MnCo<sub>3</sub> (space group No. 221) by PW91 (remark: doubtful) => mean atomic volume 10.4 Å³/atom
hexagonal tantalum diboride by GGA-PBEsol => mean atomic volume 9.1 Å³/atom [experiment: volume 8.81 Å³/atom (diffraction)]
molybdenum vanadium rhenium sulfide (Mo2VReS8) (space group Pmm2, no. 25), (010)-plane biaxial strain: +1.2% by PBE+D3(BJ) => mean atomic volume 16.9 Å³/atom
AgScO<sub>2</sub> (space group No. 194) by PET-OMAD-S (machine-learned potential) => mean atomic volume 13.5 Å³/atom
Cd<sub>2</sub>BiTaO<sub>6</sub> (space group No. 148), -1% (0001) biaxial strain by GGA-PBE => mean atomic volume 14.1 Å³/atom
In5AlN6 (space group Cm) by BLYP => mean atomic volume 16.0 Å³/atom
GeSiCSn (space group No. 156) by GGA-PBEsol => mean atomic volume 18.3 Å³/atom
Y4As2Te3 (space group P-6m2) by r²SCAN => mean atomic volume 31.8 Å³/atom
ZrO2 (space group P42/nmc) by PET-MAD-S 1.6+D3(BJ) (machine-learned potential) => mean atomic volume 11.2 Å³/atom [experiment: volume 11.13 Å³/atom (diffraction)]
CaAl<sub>2</sub>TiO<sub>6</sub> (space group No. 121) by PBEsol+U => mean atomic volume 9.6 Å³/atom
Ge<sub>3</sub>Ga<sub>2</sub>Te<sub>6</sub> (space group No. 160), +2% (0001) biaxial strain by rev-vdW-DF2 => mean atomic volume 27.8 Å³/atom
HfSi<sub>5</sub>C<sub>5</sub>Sn (space group No. 156) by GGA-PBEsol => mean atomic volume 12.9 Å³/atom
MoSi<sub>2</sub>C<sub>3</sub> (space group No. 44), -0.75% strain applied along the [100] axis by GGA-PBE => mean atomic volume 11.3 Å³/atom
La<sub>2</sub>Au<sub>2</sub>GeIn (space group No. 156), +2% strain applied along the [1-100] axis by GGA-PBEsol => mean atomic volume 24.2 Å³/atom
Fe<sub>5</sub>Co<sub>4</sub>Ni (space group No. 123), +0.5% (001) biaxial strain by GGA-PBEsol => mean atomic volume 11.0 Å³/atom
NiZn5O6 (space group P3m1), -1% biaxial strain in the (0001) plane by rigid-ion Morse (force field) => mean atomic volume 11.6 Å³/atom
SiC<sub>7</sub> (space group No. 215), +2% (001) biaxial strain by Tersoff (force field) => mean atomic volume 6.9 Å³/atom
Mn3Co2O5 (space group R-3m), -0.75% biaxial strain in the (11-20) plane by GGA-PBE => mean atomic volume 10.1 Å³/atom
Hf<sub>2</sub>Rh<sub>3</sub>Zn<sub>3</sub> (space group No. 99), +0.5% (001) biaxial strain by GGA-PBE => mean atomic volume 16.0 Å³/atom
W3ReS8 (space group P-6m2), at 4.5 GPa by rVV10 => mean atomic volume 17.3 Å³/atom
rocksalt strontium telluride, +1.6% (001) biaxial strain by r²SCAN => mean atomic volume 38.8 Å³/atom
CsCl-type YCu, P = 4 GPa by GGA-PBE => mean atomic volume 20.0 Å³/atom
Pt2Ni3Ge2Si3 (space group P3m1), at 6 GPa by GGA-PBEsol => mean atomic volume 14.4 Å³/atom
cubic perovskite lead titanate, Pmmm initial structure by SevenNet-0 (machine-learned potential) => mean atomic volume 12.5 Å³/atom [experiment: PbTiO3 (P4mm): volume 12.62 Å³/atom (298 K, diffraction)]